First-principles data

| Crystal | Space group | Case | Method | Remark | Result | measured |
|---|---|---|---|---|---|---|
| ordered K0.5Na0.5Mg0.25Zn0.75P | Fmm2, orthorhombic | +3% uniaxial strain along [100] | HSE06 | - | unit-cell parameter a 8.573 angstrom; lattice constant b 8.350 angstrom; lattice parameter c 14.82 angstrom; density ρ 2.933 g/cc; nearest-neighbor distance averaged over all atoms 2.720 angstrom; d_min(P–first shell) 2.462 angstrom | - |
| Ti4CuGa | I422, tetragonal | - | r²SCAN | - | volume 15.9 Å³ per atom | - |
| RbK2ScCl6 | R-3, rhombohedral | +1% uniaxial strain along [11-20] | MACE-MPA-0 (machine-learned potential) | - | energy difference ΔE with respect to the unstrained lattice 0.187 meV per atom; uniaxial tensile stress (negative in compression) 0.181 GPa | - |
| PtGe | Imm2, orthorhombic | - | r²SCAN | - | density ρ 11.67 g/cc; nearest-neighbor distance averaged over all atoms 2.429 angstrom; unit-cell parameter a 2.873 angstrom; lattice constant b 13.08 angstrom; lattice parameter c 8.111 angstrom; mean bond length between the Pt site and its 4 nearest neighbours 2.502 angstrom | - |
| Ca2SiSe4 | Ama2, orthorhombic | - | LDA | - | volume 24.4 Å³ per atom | - |
| ordered K0.5Na0.5CuSe | P-3m1, trigonal | -3% biaxial strain in the (0001) plane | PET-OMAD-S+D3(BJ) (machine-learned potential) | - | volume 19.3 Å³ per atom | - |
| Ta3Ni | P4/mmm, tetragonal | - | HSE06 | - | elastic stiffness coefficient c13 156.2 GPa; elastic stiffness coefficient c33 274.1 GPa; elastic stiffness coefficient c44 57.30 GPa; isotropic Poisson ratio (VRH) 0.380; polycrystalline longitudinal sound velocity 4.283 km/s; transverse elastic wave velocity in the polycrystal 1.886 km/s | - |
| Ti3PtN | Pm-3m, cubic | on the lattice of Cr3PtN | MACE-MPA-0 (machine-learned potential) | - | wavenumber of the lowest-lying optical phonon at the Brillouin zone centre (negative if imaginary) 195.2 cm-1 | - |
| orthorhombic SnS | Pnma, orthorhombic | +3% biaxial strain in the (001) plane | HISS | without LO-TO splitting | maximum zone-center phonon frequency (no LO-TO splitting) 313 cm-1 | - |
| Hf2Mo2CN2 | Imm2, orthorhombic | - | BEEF-vdW | - | volume 12.4 Å³ per atom | - |
| Bi4As2Se3 | P-3m1 | -1% uniaxial strain along [1-100] | SevenNet-l3i5+D3(BJ) (machine-learned potential) | - | volume 27.1 Å³ per atom | - |
| BaPbW2O8 | I-4m2, tetragonal | - | r2SCAN+rVV10 | doubtful | mh* (harmonic average over directions) 1.105 m0 | - |
| HfFe5 | Cmmm, orthorhombic | - | r²SCAN | - | wavenumber of the lowest-lying optical phonon at the Brillouin zone centre (negative if imaginary) 123.2 cm-1 | - |
| KNa4CuO2Se | P4/mmm, tetragonal | - | PBEsol | doubtful: two programs disagree under PBEsol | refractive index difference ne − no 0.036 | - |
| fct FePt | - | +3% uniaxial strain along [100] | HSE12s | - | D(E) averaged from about 0.2 eV below to about 0.2 eV above EF 0.314 states/eV per atom; near-EF spin polarization -43.66 %; maximum spin magnetic moment on a single atom 3.632 μ_B; uniaxial tensile stress (negative in compression) 4.215 GPa | FePt (P4/mmm): ordered moment = 2.8 μB (for Fe, by neutron diffraction, on a bulk sample) |
| Fe7Ga | I4/mmm | +1.5% biaxial strain in the (110) plane | MACE-MPA-0 (machine-learned potential) | - | volume 12.2 Å³ per atom | - |